DFT results

1. Ca7SnTa12O38 (R3), (01-12) surface: DFT-r2SCAN surface energy per unit area 0.9 J m-2
2. Co5Ni (P-62m): DFT-r2SCAN atomic volume 11 Å^3/atom
3. (010)-oriented BaRh2Si9 surface (C2/c): DFT-r2SCAN surface energy per unit area 1.1 J m-2
4. CdAl2Se4 (Fd-3m): DFT-HSE06 calculated energy band gap 2.5 eV; vs lab value: CdAl2Se4 (I-4): band gap 3.07 eV (single crystal, 85 K, transmittance and reflectance)
5. ZnIn2GeN4 (I-42m), anion: N: DFT-r2SCAN hydrolysis energy (forming NH3) -0.94 eV per H₂O
6. (001)-oriented Ag2Te2S surface (C2/m): BEEF-vdW, on RPBE's structures (remark: relaxed again to a c axis 28% longer than its try's) H adsorption energy (BEEF-vdW) 0.07 eV, S adsorption energy (BEEF-vdW) 0.39 eV, BEEF-vdW adsorption energy of H relative to that of S -0.32 eV
7. Cs2Zn3S4 (Ibam), (010) surface: DFT-r2SCAN surface energy per unit area 0.3 J m-2
8. ordered Mg0.25Zn0.75S (P-43m): r²SCAN+rVV10 crystal density 3.60 g/cm3, energy relative to competing phases 26 meV atom⁻¹, cohesion energy 3.51 eV/atom
9. In4GeSb2Te (I-42m): HSE06 with spin-orbit coupling momentum-space separation Δk of the Weyl nodes nearest the Fermi energy from HSE06 0.00 Å⁻¹, base-10 logarithm of the electron carrier concentration per cubic centimeter at room temperature, calculated with the HSE06 hybrid functional 16.3
10. InSbS3 (Pnma), scheme: MBD-FI, parts: chains: HSE06+TS (on r²SCAN+rVV10's structures) HSE06+TS chain binding energy 496 meV/Å
11. Ta2Ga (I4/mcm): DFT-r2SCAN formation enthalpy -0.3 eV/atom
12. (121)-oriented Be8Cd7ZnSn16P32 surface (P-4): DFT-r2SCAN (remark: may be polar) surface energy per unit area 0.9 J m-2
13. Ga2BiSb (I-42d): DFT-PBEsol shear modulus G 26 GPa, elastic modulus 65 GPa
14. Ca16V15MoO48 (P-1): r²SCAN+U crystal density 4.34 g/cm3, energy relative to competing phases 1 meV atom⁻¹
15. Ru2Si3 (Pbcn), interstitial N: DFT-r2SCAN N binding energy (one added atom) -2.23 eV, relaxation volume of one N interstitial 9.2 Å^3, change in total magnetization of the cell upon insertion of one N atom 1 Bohr magnetons
16. AlN (Fm-3m): DFT-r2SCAN crystal density 4.14 g/cm3, energy relative to competing phases 169 meV atom⁻¹, cohesion energy 5.65 eV/atom; vs lab value: AlN (P63mc): density 3.28 g/cm³ (substrate ceramic), cohesive energy 267 kcal/mol (four-coordinate structure)